Simulation summary

Hg2Mo3I5Br3 (space group No. 2) | HSE | calculated minimum direct band gap: 2.21 eV
Si7O4N2 (space group No. 4) | HSE | calculated minimum direct band gap: 3.19 eV
BaCaSi (space group No. 129) | HSE | calculated minimum direct band gap: 0.42 eV | calculated E_gap with SO coupling: 0.40 eV
Na2Ni2Mo3O12 (space group No. 2) | r2SCAN+U | calculated minimum direct band gap: 3.54 eV
K2Ge(PO4)2 (space group P-3) | HSE | calculated minimum direct band gap: 6.53 eV
Bi4Ge4O10(BO4)(AsO4) (space group No. 2) | HSE | calculated minimum direct band gap: 3.14 eV | calculated E_gap with SO coupling: 2.95 eV | D_calc: 6.05 g/cm³ | energy relative to the most stable decomposition products: 57 meV per atom
W4O13 (space group No. 1) | HSE | calculated minimum direct band gap: 3.55 eV
B9C2N9 (space group Pm) | HSE | calculated minimum direct band gap: 4.22 eV
CsAsSe2 (space group P21/c) | HSE | calculated minimum direct band gap: 1.72 eV | calculated E_gap with SO coupling: 1.54 eV
corundum-type V2O3 (space group R-3c) | HSE | calculated minimum direct band gap: 1.83 eV [experimental value: V2O3 (monoclinic, antiferromagnetic insulator, C2/c): band gap = 0.75 eV (single crystal, optical conductivity)]
NdAgCl4 (space group No. 143) | HSE (remark: 4f levels left out) | calculated minimum direct band gap: 4.97 eV
Cs2Na2SnSi11As10P2 (space group No. 6) | HSE | calculated minimum direct band gap: 1.88 eV
KBiO2 (space group No. 15) | HSE | calculated minimum direct band gap: 2.87 eV | calculated E_gap with SO coupling: 2.83 eV | D_calc: 5.89 g/cm³ | energy relative to the most stable decomposition products: -37 meV per atom
Zn10Sn3O13 (space group P-3m1) | HSE | calculated minimum direct band gap: 2.85 eV
Hg3SiS2F6 (space group No. 164) | HSE06+D3 | calculated minimum direct band gap: 4.69 eV | calculated E_gap with SO coupling: 4.43 eV | D_calc: 6.67 g/cm³ | energy relative to the most stable decomposition products: 6 meV per atom [experimental value: Hg3SiS2F6 (α, orthorhombic): density = 6.607 g/cm³ (calculated from X-ray cell)]
ordered Ba0.5Sr0.5I2 (space group No. 19) | HSE | calculated minimum direct band gap: 4.84 eV | calculated E_gap with SO coupling: 4.48 eV
AlSbO4 (space group No. 109) | HSE | calculated minimum direct band gap: 3.57 eV | D_calc: 5.79 g/cm³ | energy relative to the most stable decomposition products: -109 meV per atom
monoclinic GaAlO3 (space group C2/m) | HSE | calculated minimum direct band gap: 5.20 eV | calculated E_gap with SO coupling: 5.14 eV [experimental value: GaAlO3 (alloy, R-3c): band gap = 6.45 eV (film, XPS energy-loss onset)]
wurtzite AlN | HSE | calculated minimum direct band gap: 5.63 eV [experimental value: band gap = 6.23 eV (wurtzite)]
HgRhSiO4(OH) (space group No. 62) | GGA-PBEsol | calculated minimum direct band gap: 1.00 eV
ZnNbF6 (space group No. 148) | r2SCANh | calculated minimum direct band gap: 1.93 eV | calculated E_gap with SO coupling: 1.88 eV | D_calc: 4.09 g/cm³ | energy relative to the most stable decomposition products: 0 meV per atom
ordered Hg0.25Zn0.75Te (space group No. 121) | r2SCAN+rVV10 | calculated minimum direct band gap: 1.16 eV
ZnTi5Nb6O26 (space group No. 10) | HSE | calculated minimum direct band gap: 3.78 eV
SrCe2O4 (space group No. 63) | HSE | calculated minimum direct band gap: 1.78 eV